DFT results

formula	symmetry	case	functional	result	measured
LiGa3	#221	-	HSE06 hybrid DFT	E_f -0.18 eV atom⁻¹	-
LiPd2Sb	#225	-	MACE-MPA-0 (machine-learned potential)	E_f -0.62 eV atom⁻¹	-
V4PbC2As	#187	-	DFT (PBEsol)	lowest q = 0 optical phonon frequency ν_opt (minus sign if imaginary) 61.57 cm^-1	-
monoclinic Cu2SiS3	Cc	+1.5% biaxial strain in the (001) plane	HSE06 hybrid DFT	a-axis lattice constant 6.446 Å; b lattice parameter 11.40 Å; lattice parameter c 6.257 Å; ρ_calc 3.822 g cm⁻³; mean distance to the closest neighbouring atom 2.190 Å; minimum first-shell coordination distance d_min of Cu 2.301 Å	Cu2SiS3 (low-temperature form, Cc): a = 5.29, c = 10.156 Å (298 K, on the paper's own axes); unstrained Cu2SiS3 (low-temperature, Cc): density 3.63 g/cm³
TaPd	#129	(001)-plane biaxial strain: +1.5%	r2SCAN meta-GGA	density of states within about 0.2 eV of the Fermi energy 0.506 states/eV per atom; Fermi velocity averaged over the Fermi surface 4.721 10⁵ m/s; E(ε) − E(0) 6.912 meV per atom; average in-plane stress (σxx + σyy)/2 (tensile > 0) 4.534 GPa	-
D019 Ti3Al	-	(10-10)-plane biaxial strain: +2.4%	r2SCAN meta-GGA	average volume per atom 17.1 Å3/atom	unstrained Ti3Al (P63/mmc): volume 16.72 Å³/atom (300 K, diffraction)
WIr2Co	#63	-	RPA@r2SCAN	E_f -0.25 eV atom⁻¹	-
Sr4ZnO5	#87	-	B1WC	theoretical Eg 4.03 eV	-
MgSnCl6	#149	-	DFT (PBEsol)	static dielectric constant ε0 9.1	-
NiVO4	#74	(001)-plane biaxial strain: +1.2%	DFT (PBEsol)	density of states within about 0.4 eV of the Fermi energy 0.523 states/eV per atom; degree of spin polarisation around EF 2.57 %; max. atomic spin moment ms 0.042 Bohr magnetons	-
Sr2NbN3	#15	(001)-plane biaxial strain: +1%	HSE06 hybrid DFT	maximum first-shell bond length around strontium 2.829 Å; out-of-plane strain normal to (001) -0.608 %	-
Si5CSn4	#160	(11-20)-plane biaxial strain: +1%	r2SCAN meta-GGA	average volume per atom 23.8 Å3/atom	-